Simulation summary

Compound  Space group  System  Theory  Remark  Result  lab value
tetragonal NaAgO  P4/nmm, tetragonal  -  PBEsol  -  total-energy difference E − E(ordered F-43m) -35.60 meV/atom  -
orthorhombic CoNi<sub>2</sub>Si<sub>6</sub>  Immm, orthorhombic  -  LDA  -  density of states within about 0.2 eV of the Fermi energy 0.153 states/eV per atom  -
Sn<sub>2</sub>PNCl<sub>2</sub>  -  freestanding sheet  r2SCAN  doubtful  electron affinity (EA) 5.01 eV  -
cubic perovskite cesium cadmium chloride  -  -1.5% (001) biaxial strain  r²SCAN+D3(BJ)  -  volume 28.1 Å³/atom  unstrained CsCdCl3 (Pm-3m): volume 28.12 Å³/atom (diffraction)
LiAsF6  R-3  +3% biaxial strain in the (10-10) plane  PBE  doubtful  hole conductivity effective mass (directional harmonic mean) 8.617 m_e  -
tetragonal barium iron niobate  P4/mmm, tetragonal  relaxed from P4/mmm  r2SCAN  not the ground state  heat of formation -2.82 eV per atom  -
monoclinic scandium oxide  C2/m, monoclinic  -  r2SCAN  -  hole conductivity effective mass (directional harmonic mean) 2.471 m_e  -
monoclinic ordered Ga<sub>0.875</sub>Al<sub>0.125</sub>As<sub>0.75</sub>Sb<sub>0.25</sub>  Pm, monoclinic  -  GFN1-xTB (tight binding)  -  G<sub>Hill</sub> 26.83 GPa; aggregate Young's modulus Y (VRH) 69.63 GPa  -
orthorhombic yttrium orthoaluminate  Imma, orthorhombic  uniaxial [100] strain of -1.5%  GLLB-SC  -  CBM effective mass 0.81 m_e  -
orthorhombic Ru<sub>3</sub>Ir  Pmm2, orthorhombic  -  r2SCAN  -  density of states within about 0.2 eV of the Fermi energy 0.786 states/eV per atom; mean Fermi speed 5.995 10⁵ m/s  -
rhombohedral ordered Mg<sub>0.4</sub>Cd<sub>0.2</sub>Zn<sub>0.4</sub>S  R3m, rhombohedral  -  MACE-MPA-0 (machine-learned potential)  -  second-order elastic constant C<sub>44</sub> 17.40 GPa; VRH Poisson's ratio 0.337; aggregate compressional wave velocity V<sub>P</sub> 5.137 km/s; aggregate shear-wave velocity V<sub>S</sub> 2.550 km/s; Θ<sub>D</sub> (elastic) 301.4 K  -
cubic tin telluride  Fm-3m, cubic  at the lattice parameters of GeTe  PET-OMat-S (machine-learned potential)  -  bulk elastic modulus 87 GPa  unstrained SnTe (NaCl type, Fm-3m): bulk modulus 42 GPa (mean cation polyhedral modulus, equals crystal's by symmetry)